Computed values

We ran DFT-HSE06 on Au8 Ge3 S12 Si1 (#1) (lattice parameters set to Ag<sub>8</sub>SiGe<sub>3</sub>S<sub>12</sub> values) and found that its calculated band gap is 2.28 eV.

We ran PET-OMat-S (machine-learned potential) on Co1 Pd5 Si3 (#119) and found that its shear modulus (Hill average) is 49.81 GPa, its Young's modulus (Hill average) is 135.1 GPa, its elastic constant C11 is 222.6 GPa, its elastic constant C12 is 133.3 GPa, its elastic constant C13 is 115.0 GPa and its elastic constant C33 is 239.4 GPa.

We ran MN15 on ordered Cd<sub>0.5</sub>Mg<sub>0.5</sub>S (#122) (lattice parameters set to PbMgS<sub>2</sub> values) and found that its calculated band gap is 3.68 eV.

We ran DFT-r2SCAN on chalcopyrite CdSiAs2 (I-42d) (+1% uniaxial strain along [001]) and found that its hole mass (harmonic mean over directions) is 0.162 m_e, its energy relative to the unstrained cell is 0.345 meV/atom and its uniaxial stress, positive in tension is 0.515 GPa.

We ran v2-sregTM on Pd5AuCu8 (Amm2) and found that its density of states within about 0.4 eV of the Fermi level is 0.416 states/eV per atom.

We ran rMS-RPBEl on Mn3Pt (Pm-3m) (remark: not the ground state) and found that its density of states within about 0.2 eV of the Fermi level is 1.013 states/eV per atom, its mean Fermi velocity is 3.705 10⁵ m/s, its spin polarisation near the Fermi level is 5.43 % and its largest spin moment on one atom is 1.088 μB. In the lab, Mn3Pt (Pm-3m) shows an ordered moment of 3 μB (for Mn, give or take 0.3, at 77 K, by neutron diffraction, on a powder).

We ran DFT-PBEsol on Cd7 Se6 Te1 (#160) and found that its formation energy is -0.53 eV per atom.

We ran MACE-MPA-0 (machine-learned potential) on As1 In5 P2 Sn1 Te1 (#1) (remark: without LO-TO splitting) and found that its highest zone-center phonon is 296 cm⁻¹.

When Al2 S1 Te2 (#44) is calculated with optB88-vdW, the formation energy is -0.76 eV per atom.

When F6 Ir1 Na1 Rb1 (#149) is calculated with WC, the magnetic moment is 0.11 μB per atom.

We ran PBEsol+DMFT on Heusler FeCo<sub>2</sub>In and found that its largest lasting moment of a d shell in the paramagnet is 2.678 μB and its largest instantaneous moment of a d shell is 2.853 μB.

When Bi1 Pd6 Ti1 (#123) is calculated with PET-MAD-S 1.6 (machine-learned potential), the formation energy is -0.47 eV per atom.

We ran DFT (LDA) on Li1 O6 Pb2 Ru1 (#146) and found that its calculated band gap is 0.00 eV.

When PbSiTeO6 (P-6c2) is calculated with DFT-r2SCAN, the formation energy is -1.83 eV per atom.

When Pd6PTe2 (I4mm) is calculated with TM, the density of states within about 0.2 eV of the Fermi level is 0.597 states/eV per atom.

When Li2 Lu2 Pd2 Si1 Sn1 (#160) is calculated with mTASK, the electron effective mass is 0.38 electron masses.

We ran DFT-HSE06 on Co2 Cu1 Fe1 Ge8 La4 (#8) (P = 5 GPa) and found that its volume is 18.5 Å³ per atom.

We ran rSCAN on Ba1 Cu2 Mg1 P2 (#164) (remark: doubtful: it includes the strain energy of another functional's geometry) and found that its formation energy is -0.69 eV per atom.

We ran DFT-r2SCAN on Ni1 Pd4 Ru4 (#139) (lattice parameters set to Fe<sub>4</sub>Pd<sub>4</sub>Ni values) and found that its density of states within about 0.2 eV of the Fermi level is 1.294 states/eV per atom.

When Bi3S3O2 (I4/mmm) (at 1 GPa) is calculated with r²SCAN+D3(BJ), the volume is 20.2 Å³ per atom. Experiment gives Bi3S3O2 (I4/mmm) at ambient pressure a volume of 20.31 Å³/atom (diffraction).

We ran HISS on K1 Li1 Mn1 O2 (#12) (antiferromagnetic order between adjacent (010) planes) and found that its magnetic moment is 0.00 μB per atom.

We ran HSE06+D3(BJ) on selenium disulphide (SeS<sub>2</sub>) (#166) and found that its calculated band gap is 1.11 eV.

We ran DFT-r2SCAN on ScTa3 (Fm-3m) and found that its density of states within about 0.2 eV of the Fermi level is 1.474 states/eV per atom and its mean Fermi velocity is 3.747 10⁵ m/s.

When Ga1 Mn1 Rh1 Ru1 (#160) is calculated with rMS-RPBEl, the magnetic moment is 0.00 μB per atom.